Simulation summary

strontium lead titanium sulfide SrPbTi2S6 [#123], pressurized to 3 GPa by DFT-PBEsol => density of states within about 0.2 eV of the Fermi energy 0.285 states/eV per atom
Zr2Hf3C4N [#8] by DFT-PBEsol => density of states within about 0.2 eV of the Fermi energy 0.166 states/eV per atom
rock-salt zirconium mononitride by DFT-r2SCAN => bulk modulus K 264 GPa; vs measured: bulk modulus = 216 GPa (single crystal, from measured single-crystal elastic constants)
VSe2, sheet by DFT-r2SCAN => work function 5.09 eV
ordered Cd0.5Hg0.25Zn0.25S [#156], ε_biax = +0.8% in the (0001) plane by PBE+D3(BJ) => calculated bandgap 0.64 eV
cobalt manganese oxide CoMnO3 [#148] by SevenNet-l3i5 (machine-learned potential) => volume 10.1 Å³ per atom
AgCuAl intermetallic [#156], pressurized to 9 GPa by EAM (force field) => minimum optical phonon frequency ω_min at the Γ point (imaginary modes negative) 83.40 cm⁻¹
MgZnTi2O6 [R3] by DFT-PBE => E_f -2.69 eV/atom
ordered Rb0.5Li0.5TaO3 [#155], pressurized to 5 GPa by DFT-PBEsol => volume 11.9 Å³ per atom
ordered Ga0.75Al0.25P0.5As0.5 [#8], -1.5% [001] uniaxial strain by HSEsol => calculated minimum direct energy gap 1.875 eV
GeSi5N8 [Pm], -1.5% biaxial strain in the (001) plane by HSE06@PBE => calculated minimum direct energy gap 5.868 eV
alpha-trisilicon tetranitride by DFT-r2SCAN => hole effective mass (harmonic mean over directions) 1.369 mₑ
ordered AlSe0.75S0.25 [#156] by rev-vdW-DF2 => average electron effective mass 0.60 mₑ
titanium vanadium oxide TiVO4 [#119], ε_biax = -1.2% in the (110) plane by DFT-PBEsol => (110) out-of-plane strain 1.243 %
C15 Rh2La by DFT-PBEsol => volume 18.1 Å³ per atom; vs measured: volume = 18.49 Å³/atom (diffraction)
Ba2RuTiO6 [P4/mmm] by DFT-PBE => E_f -2.43 eV/atom
ordered Sc0.5In0.5N [#74] by SevenNet-l3i5+D3(BJ) (machine-learned potential) => v_t (polycrystal) 3.837 km/s, Debye temperature (elastic) 555.7 K
ordered Sn0.5Si0.5O2 [#4], ε_biax = -0.5% in the (010) plane by DFT-PBE (remark: doubtful) => hole effective mass (harmonic mean over directions) 4.380 mₑ
IrAl5 intermetallic [#167] by SCAN => density of states within about 0.4 eV of the Fermi energy 0.392 states/eV per atom
Si3GeN4SeO [P1] by PBE0@PBE => calculated bandgap 5.68 eV
Cd3SeTe2 [#164], pressurized to 1 GPa by DFT-PBE (remark: doubtful) => density of states within about 0.2 eV of the Fermi energy 0.335 states/eV per atom
PtTe2 [P-3m1], -1% biaxial strain in the (10-10) plane by rev-vdW-DF2 => volume 25.6 Å³ per atom; vs measured: unstrained PtTe2 (P-3m1): volume = 24.43 Å³/atom (diffraction)
lanthanum zinc silicide LaZn3Si2 [#191], initially P63/mcm by rev-vdW-DF2 (remark: doubtful: it includes the strain energy of another functional's geometry) => relative energy vs. the P6/mmm polymorph 4.42 meV/atom
AgAl intermetallic [#166], +2.4% biaxial strain in (0001), no Poisson relaxation by DFT-PBEsol => density of states within about 0.2 eV of the Fermi energy 0.351 states/eV per atom, Fermi velocity averaged over the Fermi surface 10.18 10⁵ m/s, total energy per atom referenced to zero strain 11.57 meV/atom, mean biaxial stress (tension positive) 4.654 GPa
SnGe2SeTe2 [P3m1], -0.75% biaxial strain in the (0001) plane by PET-OMAD-S (machine-learned potential) => total energy per atom referenced to zero strain 0.766 meV/atom, mean biaxial stress (tension positive) -0.534 GPa
cadmium cobalt oxide CdCo3O4 [#156] by DFT-r2SCAN (remark: doubtful) => density of states within about 0.2 eV of the Fermi energy 0.131 states/eV per atom, degree of spin polarisation around E_F -83.83 %
silver copper antimonide Ag5CuSb2 [#25] by DFT-PBE => calculated bandgap 0.00 eV
boron nitride (BN) [#187], -2.4% biaxial strain in (0001), no Poisson relaxation by rev-vdW-DF2 => calculated minimum direct energy gap 4.607 eV; vs measured: BN (hexagonal layered, P63/mmc): smallest direct gap = 6.36 eV (film, 300 K, photocurrent excitation spectroscopy)
SnSiGeC [#160] by WC => electronic DOS g(E_F) 0.041 states/eV per atom
ordered Sn0.5Ge0.5O2 [#150], pressurized to 2 GPa by PBEsol+D3 => calculated bandgap 2.32 eV
Pb3Sn2Se4Te [#107] by DFT-PBE (remark: doubtful: it includes the strain energy of another functional's geometry) => E_f -0.46 eV/atom
Cr9Cu3O16 [C2] by DFT-r2SCAN => calculated E_CBM − E_VBM over the mesh k-points only (may exceed the true E_g, taken as 0 if below 0.1 eV) 0.00 eV